DFT results

Calculations on C12O12Ru4S4 [I-43m] (at 3 GPa) with HSE06 yield a calculated minimum direct band gap of 3.656 eV. Calculations on Ga4InPSb4 [I-4] with evGW0@r2SCAN yield a calculated minimum direct band gap of 1.025 eV. Calculations on SnCu2S2Te [Imm2] with r2SCAN0 yield a calculated minimum direct band gap of 1.556 eV. Calculations on Zr2N2Te [Immm] with HSE12 yield a calculated minimum direct band gap of 1.579 eV. With DD-r2SCANH, we obtain for Li3VO4 [I-42m] a calculated minimum direct band gap of 7.372 eV. Measurements on Li3VO4 (Pmn21) find an optical gap of 3.87 eV (single crystal, UV-visible transmission edge). With PBEsol, we obtain for SnWO4 [Pnna] (+3.6% [010]/[001] shear strain) a calculated minimum direct band gap of 0.988 eV. When unstrained SnWO4 (β, cubic, P213) is measured, the band gap is 2.6 eV. Calculations on CdHgMgS3 [P3m1] with PBEsol yield a calculated minimum direct band gap of 0.702 eV. With DD-PBE0, we obtain for rhombohedral AlLaO3 a calculated minimum direct band gap of 5.920 eV. Experimentally, AlLaO3 (R-3c) has a band gap of 5.6 eV (perovskite). With r2SCAN, we obtain for RbSeO2F [P21/m] a calculated minimum direct band gap of 3.838 eV. Calculations on Ag4Cd2SiGeSe4Te4 [C2] with mBEEF yield a calculated minimum direct band gap of 0.757 eV. Calculations on C6H5I2N [P212121] with optB86b-vdW yield a calculated minimum direct band gap of 2.748 eV. With evGW@r2SCAN, we obtain for K4Cu2PSb [Amm2] a calculated minimum direct band gap of 2.349 eV. With r2SCAN0+SOC, we obtain for ZnCsP [P-6m2] a calculated minimum direct band gap of 2.354 eV. With TM, we obtain for CuAuBrI [P3m1] a calculated minimum direct band gap of 0.177 eV. With PBE0, we obtain for BiIn4Ag2SbTe4 [C222] a calculated minimum direct band gap of 0.769 eV. Calculations on C4H12I4N2 [P-1] (at a pressure of 3 GPa) with M06-2X yield a calculated minimum direct band gap of 5.040 eV. Calculations on GeSiO4 [C2221] with WC yield a calculated minimum direct band gap of 4.412 eV. Calculations on MgCdSeTe [R3m] (-2% biaxial strain in the (10-10) plane) with r2SCAN yield a calculated minimum direct band gap of 1.500 eV. With GW (G0W0@HSE06), we obtain for PbNb2O6 [C2/c] a calculated minimum direct band gap of 4.671 eV. Calculations on SnHgCu2S4 [I-42m] (under uniaxial strain of -4.5% in the [100] direction, other dimensions fixed) with r2SCAN (remark: doubtful: the gap is so narrow that the bands may be crossed or inverted) yield a calculated minimum direct band gap of 0.078 eV. In experiments on unstrained SnHgCu2S4 (I-42m), the band gap is 0.9 eV (powder, diffuse reflectance). With LMBJ, we obtain for Sn2Si5C [I-4] (biaxial ε_∥ = +3.6%, (001) plane) a calculated minimum direct band gap of 0.443 eV. Calculations on Ag6RbCsSe4 [Cm] with HSE06 yield a calculated minimum direct band gap of 0.936 eV. Calculations on Sb4TeSe3Br4 [P3m1] with TPSSh yield a calculated minimum direct band gap of 1.443 eV. Calculations on Sc2SeTe2 [R3m] (biaxial ε_∥ = -2.4%, (0001) plane) with HSE06 yield a calculated minimum direct band gap of 1.692 eV.